First-principles data

formula; space group; case; experiment; functional; remark; result
Al1 O3 Y1; R-3; -; -; HSE06; -; calculated band gap 6.4 eV
hexagonal vanadium disilicide; -; ε = +2.4% along [11-20], all other strain components zero; -; r2SCAN; -; "⟨d_NN⟩ 2.478 Å; minimum first-shell distance around Si 2.465 Å; largest Si–ligand distance in the first coordination shell 2.703 Å"
Bi1 In4 Pd4 Sb3; P-43m; -; -; PBEsol; -; V/N 23 Å³/atom
Ag4 La1 Mg2; I4/mmm; using the SrMg2Ag4 cell parameters; -; PBEsol; doubtful; DOS within ~0.2 eV of E_F 0.554 states/eV per atom
VZnBr4; C2/m; on the lattice of VCdBr4; -; HSE06+D3(BJ); -; calculated band gap 2.9 eV
ordered TaSi1.5Ge0.5C2; R3m; pressure: 6 GPa; -; HISS; -; V/N 13 Å³/atom
LuInF4; C2/c; -; -; r2SCAN; without LO-TO splitting; highest Γ-point phonon frequency 550 cm⁻¹
Ga3 Ge2 Sc3 Zn1; P-62m; -; -; MACE-MPA-0 (machine-learned potential); -; "Voigt–Reuss–Hill shear modulus 34.50 GPa; E_VRH 91.14 GPa; elastic stiffness c11 117.4 GPa; elastic stiffness c12 75.49 GPa; elastic stiffness c13 57.63 GPa; elastic stiffness c33 147.3 GPa"
Ga1 Hf1 Pt1 Rh1; I-4m2; -; -; vdW-DF3-opt1; -; V/N 16 Å³/atom
Be3 S5 Se1 Zn3; P3m1; under biaxial strain of +2% in the (0001) plane; -; r2SCAN; -; strain along the (0001) plane normal -0.939 %
In2 N1 P1; P3m1; -; -; BEEF-vdW; -; min. optical phonon freq. at Γ (imag. as negative) 42.66 cm⁻¹
Mo1 Na1 O2; R-3m; -; -; LDA; -; "DOS within ~0.2 eV of E_F 0.255 states/eV per atom; mean carrier speed at the Fermi energy 6.377 10⁵ m/s"
ZrTa3Si4Te4; I4mm; +2.4% biaxial strain in the (001) plane; -; rVV10; -; V/N 23 Å³/atom
zinc-blende InSb; F-43m; +3% biaxial strain in the (111) plane; unstrained InSb (zincblende, F-43m): highest zone-centre phonon = 179.6 cm⁻¹ (300 K, polarized micro-Raman); PBEsol; without LO-TO splitting; highest Γ-point phonon frequency 167 cm⁻¹
Al5 Co1 Ru4; P4/mmm; -; -; PET-OMat-S (machine-learned potential); -; incompressibility 189 GPa
N1 Nb1 V1; P4/nmm; -; -; HSE06; -; min. optical phonon freq. at Γ (imag. as negative) 146.0 cm⁻¹
As1 Cd2 I1; I-42d; pressure: 1 GPa; -; r2SCAN; -; min. optical phonon freq. at Γ (imag. as negative) 25.11 cm⁻¹
Au2HgGeTe4; I-42m; -; -; r2SCAN; -; V/N 32 Å³/atom
FeAs2O; Pmc21; -1.2% uniaxial strain along [100]; -; r2SCAN+D3(BJ); -; V/N 19 Å³/atom
Cd1 Mg1 S3 Zn1; P3m1; -; -; HSE06; -; calculated band gap 2.7 eV
S1 Sn6 Te5; P-3m1; pressure: 3 GPa; -; PBEsol; -; min. optical phonon freq. at Γ (imag. as negative) 37.49 cm⁻¹
sodium disulfide (NaS); P-1; -; -; r2SCAN; -; "min. optical phonon freq. at Γ (imag. as negative) 94.25 cm⁻¹; ⟨ε_∞⟩ 3.385; direction-averaged n(0) 1.840"
AgNi2AlO4; I-42m; -1.2% biaxial strain in the (110) plane; -; PBEsol; -; V/N 11 Å³/atom
Cd1 Rh2 Sn3; Fmmm; -; -; mBEEF; -; DOS within ~0.2 eV of E_F 0.541 states/eV per atom